Computed values

At the SevenNet-l3i5 (machine-learned potential) level, rhombohedral OsThH6 [R-3m] (P = 2 GPa) (remark: without LO-TO splitting) shows a maximum zone-center phonon frequency (no LO-TO splitting) of 2196 cm^-1. According to MACE-MPA-0 (machine-learned potential), tetragonal Al2CuPt3 [P4/mmm] (remark: without LO-TO splitting) has a maximum zone-center phonon frequency (no LO-TO splitting) of 304 cm^-1. At the DFT (r2SCAN) level, LiLa2AgO2Se2 [P-4m2] (remark: without LO-TO splitting) shows a maximum zone-center phonon frequency (no LO-TO splitting) of 451 cm^-1. According to DFT (PBEsol), orthorhombic PtTa3N [Pmmm] (remark: without LO-TO splitting) has a maximum zone-center phonon frequency (no LO-TO splitting) of 700 cm^-1. According to DFT (PBEsol), Cu2CdPbS2Se2 [C2] (+3.6% shear strain between [010] and [100]) (remark: without LO-TO splitting) has a maximum zone-center phonon frequency (no LO-TO splitting) of 288 cm^-1. At the DFT (PBEsol) level, WRuIrRh [Pmmm] (remark: without LO-TO splitting) shows a maximum zone-center phonon frequency (no LO-TO splitting) of 212 cm^-1. At the hybrid DFT (HSE06) level, rhombohedral CaSrBr2 [R-3m] (+3% strain along the [1-100] axis, no transverse cell relaxation) (remark: without LO-TO splitting) shows a maximum zone-center phonon frequency (no LO-TO splitting) of 145 cm^-1. At the DFT (r2SCAN) level, tetragonal Hg2AgBSe4 [I-4] ((001) biaxial strain, ε = -0.8%) (remark: without LO-TO splitting) shows a maximum zone-center phonon frequency (no LO-TO splitting) of 537 cm^-1. At the DFT (r2SCAN) level, orthorhombic PdTi5 [Cmmm] (uniaxially strained by +2% along [100]) (remark: without LO-TO splitting) shows a maximum zone-center phonon frequency (no LO-TO splitting) of 267 cm^-1. At the DFT (r2SCAN) level, FeSi-type RuSi (uniaxially strained by -1.5% along [001]) (remark: without LO-TO splitting) shows a maximum zone-center phonon frequency (no LO-TO splitting) of 450 cm^-1. At the DFT (r2SCAN) level, hexagonal CrSi2 (uniaxially strained by +3% along [11-20]) (remark: without LO-TO splitting) shows a maximum zone-center phonon frequency (no LO-TO splitting) of 490 cm^-1. In the lab, CrSi2 (P6222) shows a highest zone-centre phonon of 456 cm⁻¹ (the highest Raman-active mode, at 295 K, by Raman spectroscopy, on a single crystal). At the DFT (LDA) level, monoclinic Sn3S2BrCl [Cm] (remark: doubtful: it relaxed to a cell whose proportions differ from the given one's by over 8%; without LO-TO splitting) shows a maximum zone-center phonon frequency (no LO-TO splitting) of 239 cm^-1. According to DFT (r2SCAN), monoclinic In2B2AsBi3 [C2] (remark: without LO-TO splitting) has a maximum zone-center phonon frequency (no LO-TO splitting) of 529 cm^-1. At the hybrid DFT (HSE06) level, tetragonal InAuAg2 [P4/mmm] (lattice parameters set to Pd2AuIn values) (remark: without LO-TO splitting) shows a maximum zone-center phonon frequency (no LO-TO splitting) of 193 cm^-1. According to DFT (r2SCAN), BaCdOSe [P63mc] (+1.5% biaxial strain in the (0001) plane) (remark: without LO-TO splitting) has a maximum zone-center phonon frequency (no LO-TO splitting) of 507 cm^-1. According to DFT (r2SCAN), RhMn [Pm-3m] (remark: without LO-TO splitting) has a maximum zone-center phonon frequency (no LO-TO splitting) of 233 cm^-1. According to DFT (r2SCAN), rhombohedral YCd2PO6 [R-3] (remark: without LO-TO splitting) has a maximum zone-center phonon frequency (no LO-TO splitting) of 802 cm^-1. According to PET-OMAD-S (machine-learned potential), trigonal Zn4Hg2SeTe5 [P3m1] (remark: without LO-TO splitting) has a maximum zone-center phonon frequency (no LO-TO splitting) of 215 cm^-1. At the DFT (PBEsol) level, Mg2AgGaSe4 [I-42m] (+2.25% shear strain between [100] and [001]) (remark: without LO-TO splitting) shows a maximum zone-center phonon frequency (no LO-TO splitting) of 281 cm^-1. According to GAM, trigonal ZnCdBe2O4 [P3m1] (remark: without LO-TO splitting) has a maximum zone-center phonon frequency (no LO-TO splitting) of 883 cm^-1. According to DFT (PBEsol), Li2S [Pnma] (-1.5% biaxial strain in the (100) plane, other dimensions held) (remark: without LO-TO splitting) has a maximum zone-center phonon frequency (no LO-TO splitting) of 492 cm^-1. Experimentally, unstrained Li2S (Fm-3m) has a highest zone-centre phonon of 373 cm⁻¹ (powder, Raman spectroscopy). At the hybrid DFT (HSE06) level, tetragonal MoNa2OBr5 [I4mm] (remark: not the ground state; without LO-TO splitting) shows a maximum zone-center phonon frequency (no LO-TO splitting) of 1034 cm^-1. At the SevenNet-l3i5 (machine-learned potential) level, monoclinic W2Nb2CN3 [Pm] (remark: without LO-TO splitting) shows a maximum zone-center phonon frequency (no LO-TO splitting) of 682 cm^-1. At the hybrid DFT (HSE06) level, tetragonal Cu2PdFe [P4mm] (remark: doubtful: the run may have ended in a false, metastable or unconverged electronic or spin state; without LO-TO splitting) shows a maximum zone-center phonon frequency (no LO-TO splitting) of 236 cm^-1.